* ZrTe (P4/nmm): PBEsol volume per atom 23.8 A^3/atom; vs observed: ZrTe (P-6m2): volume = 23.63 Å³/atom (diffraction)
* InGa₄AlN₆ (P3m1): r2SCAN lattice parameter a 3.223 angstrom, lattice parameter c 15.84 angstrom, density ρ 5.883 g cm⁻³, avg. NN distance rNN 1.944 angstrom
* tetra-auricupride (AuCu): HSE06 volume per atom 14.8 A^3/atom; vs observed: volume = 14.39 Å³/atom (diffraction)
* Sr₂H₃Br (P3̄m1), on the lattice of Ba2H3Br: HSE06 calculated lowest direct bandgap 2.845 eV
* Ta₃OsRu₂Fe₃Zn₃ (Imm2): PBEsol density ρ 13.26 g cm⁻³, avg. NN distance rNN 2.595 angstrom, lattice parameter a 4.250 angstrom, unit-cell parameter b 12.75 angstrom, lattice parameter c 6.006 angstrom, mean Ru–neighbor distance (8 nearest neighbors) 2.598 angstrom
* Ag3Si (P63/mmc): HSE06 volume per atom 16.9 A^3/atom
* NbVS₃Te (P3m1): rVV10 magnetic moment per atom 0.12 μB/atom
* ordered Rb₀.₅K₀.₅BiF₄ (C2/m): AM05 calculated band gap Eg 4.68 eV